In experiments on unstrained Cd2Ta2O7 (Fd-3m), the volume is 12.71 Å³/atom (diffraction). At the DFT (PBEsol) level, pyrochlore cadmium pyrotantalate (uniaxial strain ε = +3% along [110]) shows an average volume per atom of 13 Å³ per atom.